Computed values

formula  symmetry  case  method  remark  result  measured
SbTe5  No. 10  -  HSE06  -  lowest Γ-point phonon frequency excluding acoustic modes (imaginary reported as negative) -60.32 cm^-1  -
GaAl4N5  No. 87  -  PET-OMat-S+D3(BJ) (machine-learned potential)  -  C44 255.3 GPa; νH 0.199; longitudinal sound velocity vl (polycrystalline) 10.23 km s⁻¹; isotropic aggregate VS 6.272 km s⁻¹; elastic-constant Debye temperature TD 1011 K  -
AlCu  No. 141  -  SG4  -  (ρλ)_ab 7.283 10⁻¹⁶ Ω m²; ρλ along the c-axis 8.964 10⁻¹⁶ Ω m²  -
LiCu6In  No. 187  -  PBEsol  without LO-TO splitting  highest-frequency Γ mode without LO–TO splitting 380 cm^-1  -
Mg2HgZn3O6  No. 156  -  r²SCAN+rVV10  -  formation enthalpy -1.81 eV per atom  -
Rb2VCl3F  Immm  +2.4% uniaxial strain along [001]  PBEsol  not the ground state  V/N 24.7 Å3/atom  -
BeZnSn2P2As2  No. 1  -  PET-OMat-S (machine-learned potential)  -  lowest Γ-point phonon frequency excluding acoustic modes (imaginary reported as negative) 77.69 cm^-1  -
Ge2S2SeTe  No. 156  -  rVV10  -  lowest Γ-point phonon frequency excluding acoustic modes (imaginary reported as negative) 22.41 cm^-1  -
NaAlNH  No. 186  -  LDA  -  V/N 11.0 Å3/atom  -
NiRuAl2  I-4m2  -  r²SCAN  -  formation enthalpy -0.48 eV per atom  -
MgHgZnSSe2  No. 9  -  TPSSh  -  energy of mixing ΔE_mix (reference states: Mg2ZnSSe2 and Hg2ZnSSe2, both in space group Imm2) 1.194 meV per atom  -
BaSr7Sn16  No. 6  -  PET-OMAD-S (machine-learned potential)  -  V/N 31.1 Å3/atom  -
RbScF2BrCl  No. 139  -  PBEsol  doubtful  average electron effective mass 1.64 m₀  -
TaNi4Cu  No. 216  -  MACE-MPA-0 (machine-learned potential)  -  VRH shear modulus G 102.7 GPa; Hill Young's modulus EH 267.5 GPa; C11 335.0 GPa; C12 169.8 GPa; C44 118.9 GPa; νH 0.302  -
Ba4CaTe5  No. 139  -  PBE0  -  V/N 41.7 Å3/atom  -
AgCdI3  No. 12  -  rVV10  -  V/N 35.7 Å3/atom  -
A15 V3Al  -  -  AM05  -  DOS near EF (about ±0.2 eV) 1.801 states/eV per atom; spin polarization near the Fermi level 1.36 %; largest on-site spin moment 0.207 Bohr magnetons  -
SrLaAu2P2  P-3m1  -2.4% uniaxial strain along [11-20]  HSE06  without LO-TO splitting  highest-frequency Γ mode without LO–TO splitting 267 cm^-1  -
Cs2Sr2PBi  No. 99  -  r²SCAN  -  average electron effective mass 0.22 m₀  -
ZrCu2In  Fm-3m  -  PBEsol  -  lowest Γ-point phonon frequency excluding acoustic modes (imaginary reported as negative) 133.7 cm^-1  -
Al4PAsSb2  No. 160  +3.6% shear deformation between [1-100] and [11-20]  PBEsol  -  elastic strain energy 3.782 meV per atom; shearing stress (τ) 1.333 GPa  -
Mg3Sb2O8  No. 166  -  HSE06  -  calculated band-gap energy 3.22 eV  -
La3YO  No. 221  at the lattice parameters of La3InO  r²SCAN  doubtful  DOS near EF (about ±0.2 eV) 0.751 states/eV per atom  -
CaZn3Au4  No. 123  -  LDA  doubtful: it includes the strain energy of another functional's geometry  formation enthalpy -0.32 eV per atom  -
Hf2NbSe2Te4  No. 156  -  TM  -  DOS near EF (about ±0.2 eV) 0.402 states/eV per atom  -
TlAsS2  No. 160  -  PBEsol  -  calculated band-gap energy 0.55 eV  TlAsS2 (lorandite, P21/c): band gap = 2.25 eV (single crystal, polarized optical spectroscopy)
CuAl2Se4  No. 121  -  PET-OMAD-S (machine-learned potential)  -  V/N 22.5 Å3/atom  -
Pd3Pt3GeSi2  P-6  -  BEEF-vdW  -  formation enthalpy -0.61 eV per atom  -
Sr2RuInO6  Fm-3m  on the lattice of Sr2RuAlO6  PBEsol  -  total magnetic moment per atom 0.30 Bohr magnetons per atom  -
Ag2PbCl4  No. 12  at the lattice parameters of Ag2PbBr4  r²SCAN  without LO-TO splitting  highest-frequency Γ mode without LO–TO splitting 206 cm^-1  -
Cs2SrS2O8  No. 166  -  PBEsol  -  bulk modulus K 29 GPa  -
Si2SnGe  No. 9  uniaxial strain ε = -2% along [001]  HSE06  -  calculated band-gap energy 0.77 eV  -